DFT results

When In substituting for Ni in Rb2CdNiF6 (Fm-3m) (1 in 4) is calculated with RS-DDH (remark: not the ground state; doubtful: the moment doesn't fit the electron count, so bands are partly filled on this k-mesh), the computed widest gap near the Fermi level is 5.658 eV, the computed gap between filled and empty levels is 0.000 eV, the net spin moment of the cell is 6 μB and the largest spin moment on one atom is 1.819 μB.
We ran M05-2X on Ga substituting for Sn in SrIn2SnO6 (R3) (1 in 4) (remark: doubtful) and found that its computed widest gap near the Fermi level is 3.287 eV.
When NbKO3 (Pm, No. 6) is calculated with r2SCAN-L, the computed widest gap near the Fermi level is 1.742 eV and the computed gap between filled and empty levels is 1.742 eV.
We ran HSE12s on TiMg2O4 (Pbam, No. 55) and found that its computed widest gap near the Fermi level is 4.578 eV and its computed gap between filled and empty levels is 4.578 eV.
We ran HSE06 on the Ni(S) defect (site 3 of 3) in TiS3 (P21/m, No. 11) (1 in 24) and found that its computed widest gap near the Fermi level is 1.283 eV and its computed gap between filled and empty levels is 1.283 eV. When undoped TiS3 (P21/m) is measured, the band gap is 0.9 eV (77 K, photocurrent spectroscopy).
When MgZn6Te7 (R3m) is calculated with HSE06, the computed widest gap near the Fermi level is 2.344 eV and the computed gap between filled and empty levels is 2.344 eV.
We ran PBEsol on the P(S) defect (site 5 of 5) in Zn5HgS5Se (P3m1, No. 156) (1 in 20) and found that its computed widest gap near the Fermi level is 0.956 eV and its computed gap between filled and empty levels is 0.000 eV.
When Ga2Na2GeSe6 (Fdd2, No. 43) is calculated with N12, the computed widest gap near the Fermi level is 1.818 eV and the computed gap between filled and empty levels is 1.818 eV.
When Cu substituting for B in AgBC4N4 (P-43m) (1 in 4) is calculated with RS-DDH, the computed widest gap near the Fermi level is 5.114 eV and the computed gap between filled and empty levels is 5.114 eV.
We ran PBEsol on Sr3SiO5 (P4/ncc, No. 130) and found that its computed widest gap near the Fermi level is 3.910 eV and its computed gap between filled and empty levels is 3.910 eV.
When Ag3PSe4 (Pmn21, No. 31) is calculated with N12, the computed widest gap near the Fermi level is 0.465 eV and the computed gap between filled and empty levels is 0.465 eV.
When a neutral Ge interstitial in Sn6GeO8 (P63mc) (30-atom cell) is calculated with HSE06, the computed widest gap near the Fermi level is 1.609 eV and the computed gap between filled and empty levels is 0.115 eV.
We ran N12-SX on the W(Zr) defect in cubic V2ZrO7 (Pa-3, No. 205) (1 in 4) (remark: doubtful: the k-mesh, or the interpolation on it, may be too coarse) and found that its computed widest gap near the Fermi level is 2.740 eV. Experimentally, undoped V2ZrO7 (Pa-3) has an optical gap of 2.05 eV (ceramic, 298 K, UV-vis absorption).
We ran PBEsol on a neutral Te vacancy in In4TeS3 (Pm) (32-atom cell) and found that its computed widest gap near the Fermi level is 0.816 eV and its computed gap between filled and empty levels is 0.816 eV.
We ran r2SCAN+D3(BJ)-ATM on the Ag(Sr)⁰ defect in AgSrBaSb (F-43m, No. 216) (32-atom cell) and found that its computed widest gap near the Fermi level is 0.387 eV and its computed gap between filled and empty levels is 0.000 eV.
When Cd3MgS4 (P3m1, No. 156) is calculated with HSE06, the computed widest gap near the Fermi level is 2.548 eV and the computed gap between filled and empty levels is 2.548 eV.
When TiCu2Ag2S4 (I-42m, No. 121) is calculated with PBEsol, the computed widest gap near the Fermi level is 1.494 eV and the computed gap between filled and empty levels is 1.494 eV.
When the V(F)⁰ defect (next to 1 Ni and 1 Y) in NiY2F8 (C2/m, No. 12) (33-atom cell) is calculated with HISS, the computed widest gap near the Fermi level is 3.186 eV, the computed gap between filled and empty levels is 3.186 eV, the net spin moment of the cell is 5 μB and the largest spin moment on one atom is 1.806 μB.
We ran evGW@r2SCAN on Mo3WSSe7 (Pm, No. 6) and found that its computed widest gap near the Fermi level is 1.398 eV and its computed gap between filled and empty levels is 1.398 eV.
When the V(Ga)⁰ defect (site 4 of 4) in Ga4In2PAs5 (P3m1, No. 156) (36-atom cell) is calculated with HSE06 (remark: doubtful), the computed widest gap near the Fermi level is 0.569 eV.
When AlGaIn2O6 (P1, No. 1) is calculated with PBEsol (remark: doubtful: it relaxed to a cell whose proportions differ from the given one's by over 8%), the computed widest gap near the Fermi level is 1.804 eV and the computed gap between filled and empty levels is 1.804 eV.
When the Hf(Sb) defect in Rb3SbF6 (R3, No. 146) (1 in 4) is calculated with HSE06, the computed widest gap near the Fermi level is 5.250 eV, the computed gap between filled and empty levels is 0.000 eV and the largest spin moment on one atom is 0.103 μB.
We ran DD-PBE0 on TiGe3O8 (Pmmm, No. 47) and found that its computed widest gap near the Fermi level is 3.425 eV and its computed gap between filled and empty levels is 3.425 eV.
We ran HSE06 on Ca substituting for Ga in InGaZnO4 (R3m) (1 in 7) (remark: doubtful: the run may have ended in a false, metastable or unconverged electronic or spin state) and found that its computed widest gap near the Fermi level is 3.136 eV, its computed gap between filled and empty levels is 0.000 eV, its net spin moment of the cell is 0.000 μB and its largest spin moment on one atom is 0.001 μB. Measurements on undoped InGaZnO4 (R-3m) find a band gap of 3.27 eV (powder, optical gap).